First-principles data

At the MACE-MPA-0 (machine-learned potential) level, LuNaSSe (I41md) shows an atomic volume of 23.0 Å3/atom.

According to DFT (PBEsol), InGaAl4P6 (P3m1) has an atomic volume of 21.2 Å3/atom.

According to SevenNet-0 (machine-learned potential), Co₂HfSi₂ (cobalt hafnium silicide) (I4/mmm, no. 139) has an atomic volume of 13.4 Å3/atom.

According to DFT (PBE), W₃TaCN₃ (P3m1, no. 156) has an atomic volume of 10.5 Å3/atom.

According to DFT (PBEsol), SnSiO4 (C2) has an atomic volume of 17.9 Å3/atom.

According to DFT (PBE), Zn₄MgCd₃S₅Se₃ (Cm, no. 8) has an atomic volume of 23.9 Å3/atom.

At the DFT (PBEsol) level, krutaite (CuSe₂) shows an atomic volume of 18.3 Å3/atom. Measurements on CuSe2 (Pnnm) find a volume of 19.43 Å³/atom (diffraction).

According to DFT (PBEsol), Cd₂PbSeTe₂ (Cm, no. 8) has an atomic volume of 32.1 Å3/atom.

At the PBE+D3(BJ) level, PtO₂ (platinum oxide) (P6₃mc, no. 186) shows an atomic volume of 12.1 Å3/atom.

At the optB88-vdW level, SnO (tin oxide) (Pmn2₁, no. 31) shows an atomic volume of 20.8 Å3/atom. As measured, SnO (P4/nmm) has a volume of 17.46 Å³/atom (diffraction).

According to AM05, PtAuBiSn intermetallic (P3m1, no. 156) has an atomic volume of 22.6 Å3/atom.

According to DFT-LDA, CSi₁₁ (C2, no. 5) (remark: doubtful: it relaxed to a cell whose proportions differ from the given one's by over 8%) has an atomic volume of 17.8 Å3/atom.

According to DFT (PBEsol), Ta₅As₄ (tantalum arsenide) (I4/m, no. 87) has an atomic volume of 18.0 Å3/atom. Experiment gives it a volume of 18.29 Å³/atom (diffraction).

According to MACE-MPA-0 (machine-learned potential), WTiO₄ (tungsten titanium oxide) (P2/c, no. 13) (remark: doubtful: it relaxed to a cell whose proportions differ from the given one's by over 8%) has an atomic volume of 11.4 Å3/atom.

According to DFT (PBE), HgCdSTe (R3m, no. 160) has an atomic volume of 31.4 Å3/atom.

At the DFT (PBEsol) level, Cs2PtI6 (Fm-3m) shows an atomic volume of 39.9 Å3/atom. In the lab, it shows a volume of 40.73 Å³/atom (diffraction).

At the rigid-ion Morse (force field) level, LiNbO3-type ZnSnO3 (R3c) shows an atomic volume of 11.0 Å3/atom.

At the DFT (PBEsol) level, CdIn₂Se₄ (cadmium indium selenide) (I4̄2m, no. 121) shows an atomic volume of 27.9 Å3/atom.

At the PET-OMAD-S (machine-learned potential) level, epsilon-TiH₂ (I4/mmm, no. 139) shows an atomic volume of 7.0 Å3/atom. In experiments on it, the volume is 7.25 Å³/atom (diffraction).

At the DFT (PBEsol) level, TiPtSi₂ (titanium platinum silicide) (Pmn2₁, no. 31) shows an atomic volume of 14.2 Å3/atom.

According to DFT-LDA, anatase-type SnO₂ has an atomic volume of 13.5 Å3/atom. In the lab, SnO2 (P42/mnm) shows a volume of 11.92 Å³/atom (diffraction).

At the r2SCAN meta-GGA level, SnSi3 (Fmm2) shows an atomic volume of 24.7 Å3/atom.

According to DFT (PBEsol), SnZn4O5 (I-4) has an atomic volume of 13.0 Å3/atom.

At the DFT-LDA level, Sn3Ge5 (P-43m) shows an atomic volume of 25.9 Å3/atom.